Simulation summary

When BaCd$_{2}$Ge$_{2}$ [I4/mmm] is calculated with r²SCAN, the shear elastic modulus is 27.1 GPa, the elastic modulus (E) is 69.3 GPa, the lateral contraction ratio ν is 0.28, the density is 6.71 g/cm³, the bulk modulus is 51.6 GPa and the elastic anisotropy (universal index) is 0.24.

We ran r²SCAN on Rb$_{3}$AlO$_{3}$ [C2/m] and found that its shear elastic modulus is 13.7 GPa, its elastic modulus (E) is 37.1 GPa, its lateral contraction ratio ν is 0.35, its density is 4.04 g/cm³, its bulk modulus is 40.8 GPa and its elastic anisotropy (universal index) is 4.6.

We ran r²SCAN on LaMg$_{2}$Si$_{2}$ [I4/mmm] and found that its shear elastic modulus is 46.9 GPa, its elastic modulus (E) is 115 GPa, its lateral contraction ratio ν is 0.22, its density is 3.74 g/cm³, its bulk modulus is 69.2 GPa and its elastic anisotropy (universal index) is 0.06.

When YZr5 [P-62m] is calculated with r²SCAN, the shear elastic modulus is 42.2 GPa, the elastic modulus (E) is 108 GPa, the lateral contraction ratio ν is 0.28, the density is 6.11 g/cm³, the bulk modulus is 82.8 GPa and the elastic anisotropy (universal index) is 0.06.

We ran r²SCAN on RhCu$_{6}$Au [P4/mmm] and found that its shear elastic modulus is 54.1 GPa, its elastic modulus (E) is 147 GPa, its lateral contraction ratio ν is 0.36, its density is 11.2 g/cm³, its bulk modulus is 174 GPa and its elastic anisotropy (universal index) is 1.5.

We ran r²SCAN on Pt$_{5}$ZnGe [P4/mmm] and found that its shear elastic modulus is 73.8 GPa, its elastic modulus (E) is 199 GPa, its lateral contraction ratio ν is 0.35, its density is 16.9 g/cm³, its bulk modulus is 214 GPa and its elastic anisotropy (universal index) is 0.47.

When Sr$_{2}$MnScO$_{6}$ [Fm$\bar{3}$m] is calculated with r2SCAN+U, the shear elastic modulus is 95.2 GPa, the elastic modulus (E) is 239 GPa, the lateral contraction ratio ν is 0.26, the density is 5.04 g/cm³, the bulk modulus is 163 GPa and the elastic anisotropy (universal index) is 0.20.

We ran r²SCAN on La5Ni2Au [I4/mcm] and found that its shear elastic modulus is 6.9 GPa, its elastic modulus (E) is 19.9 GPa, its lateral contraction ratio ν is 0.43, its density is 7.78 g/cm³, its bulk modulus is 49.5 GPa and its elastic anisotropy (universal index) is 0.40.

We ran r²SCAN on ordered Ta$_{0.8}$Nb$_{0.2}$W [P4/mmm] and found that its shear elastic modulus is 71.6 GPa, its elastic modulus (E) is 196 GPa, its lateral contraction ratio ν is 0.37, its density is 17.1 g/cm³, its bulk modulus is 253 GPa and its elastic anisotropy (universal index) is 0.14.

When Sr2PtHfO6 [Fm-3m] is calculated with r²SCAN, the shear elastic modulus is 97.0 GPa, the elastic modulus (E) is 248 GPa, the lateral contraction ratio ν is 0.28, the density is 8.20 g/cm³, the bulk modulus is 185 GPa and the elastic anisotropy (universal index) is 0.83.

We ran r²SCAN on ordered SrMg$_{0.5}$Zn$_{3.5}$ [P$\bar{4}$m2] and found that its shear elastic modulus is 22.9 GPa, its elastic modulus (E) is 59.8 GPa, its lateral contraction ratio ν is 0.30, its density is 5.22 g/cm³, its bulk modulus is 50.6 GPa and its elastic anisotropy (universal index) is 0.44.

We ran r²SCAN on Th$_{3}$Pd$_{4}$ [R$\bar{3}$] and found that its shear elastic modulus is 19.7 GPa, its elastic modulus (E) is 55.7 GPa, its lateral contraction ratio ν is 0.42, its density is 11.7 g/cm³, its bulk modulus is 109 GPa and its elastic anisotropy (universal index) is 0.30.

When Y$_{2}$ScRhGa$_{3}$Sn$_{2}$ [Amm2] is calculated with r²SCAN, the shear elastic modulus is 47.2 GPa, the elastic modulus (E) is 118 GPa, the lateral contraction ratio ν is 0.25, the density is 6.79 g/cm³, the bulk modulus is 78.6 GPa and the elastic anisotropy (universal index) is 0.72.

When ScPd$_{4}$Sn [C2/m] is calculated with r²SCAN, the shear elastic modulus is 23.9 GPa, the elastic modulus (E) is 67.8 GPa, the lateral contraction ratio ν is 0.42, the density is 9.88 g/cm³, the bulk modulus is 133 GPa and the elastic anisotropy (universal index) is 32.

When HfIrPt$_{2}$ [P4/mmm] is calculated with r²SCAN, the shear elastic modulus is 134 GPa, the elastic modulus (E) is 345 GPa, the lateral contraction ratio ν is 0.29, the density is 20 g/cm³, the bulk modulus is 268 GPa and the elastic anisotropy (universal index) is 0.25.

When stannite Cu$_{2}$MnGeTe$_{4}$ is calculated with r2SCAN+rVV10, the shear elastic modulus is 21.3 GPa, the elastic modulus (E) is 56.4 GPa, the lateral contraction ratio ν is 0.33, the density is 5.79 g/cm³, the bulk modulus is 54.0 GPa and the elastic anisotropy (universal index) is 0.77.

We ran r²SCAN on YRu$_{2}$Si$_{2}$ [I4/mmm] and found that its shear elastic modulus is 88.0 GPa, its elastic modulus (E) is 223 GPa, its lateral contraction ratio ν is 0.27, its density is 6.97 g/cm³, its bulk modulus is 159 GPa and its elastic anisotropy (universal index) is 0.21.

When Tl$_{2}$SnCl$_{6}$ [Fm$\bar{3}$m] is calculated with r2SCAN+rVV10, the shear elastic modulus is 11.6 GPa, the elastic modulus (E) is 29.7 GPa, the lateral contraction ratio ν is 0.28, the density is 5.11 g/cm³, the bulk modulus is 22.9 GPa and the elastic anisotropy (universal index) is 0.61.

We ran r2SCAN+rVV10 on SrPt$_{4}$Bi$_{12}$ [Im$\bar{3}$] and found that its shear elastic modulus is 18.2 GPa, its elastic modulus (E) is 50.7 GPa, its lateral contraction ratio ν is 0.39, its density is 11.4 g/cm³, its bulk modulus is 75.8 GPa and its elastic anisotropy (universal index) is 1.0.

We ran r²SCAN on Ca$_{2}$Pd$_{3}$ZnGa$_{4}$ [P$\bar{4}$m2] and found that its shear elastic modulus is 17.2 GPa, its elastic modulus (E) is 48.4 GPa, its lateral contraction ratio ν is 0.41, its density is 6.53 g/cm³, its bulk modulus is 84.9 GPa and its elastic anisotropy (universal index) is 1.0.

When MgPdPtCu [Pmmm] is calculated with r²SCAN, the shear elastic modulus is 49.1 GPa, the elastic modulus (E) is 133 GPa, the lateral contraction ratio ν is 0.36, the density is 11.3 g/cm³, the bulk modulus is 153 GPa and the elastic anisotropy (universal index) is 4.5.

We ran r²SCAN on LaScNi2P2 [P-3m1] and found that its shear elastic modulus is 61.9 GPa, its elastic modulus (E) is 160 GPa, its lateral contraction ratio ν is 0.29, its density is 6.01 g/cm³, its bulk modulus is 124 GPa and its elastic anisotropy (universal index) is 0.43.

We ran r²SCAN on CaSnO3 [R-3] and found that its shear elastic modulus is 61.5 GPa, its elastic modulus (E) is 161 GPa, its lateral contraction ratio ν is 0.31, its density is 5.14 g/cm³, its bulk modulus is 134 GPa and its elastic anisotropy (universal index) is 0.41. When CaSnO3 (Pnma) is measured, the shear modulus is 89.3 GPa (powder, ultrasonic interferometry) and the bulk modulus is 166 GPa (powder, ultrasonic interferometry). When CaSnO3 (perovskite type, Pnma) is measured, the density is 5.572 g/cm³ (X-ray cell volume).

We ran r2SCAN+U on BaTi$_{8}$O$_{16}$ [P$\bar{1}$] and found that its shear elastic modulus is 48.8 GPa, its elastic modulus (E) is 130 GPa, its lateral contraction ratio ν is 0.33, its density is 4.19 g/cm³, its bulk modulus is 121 GPa and its elastic anisotropy (universal index) is 4.0.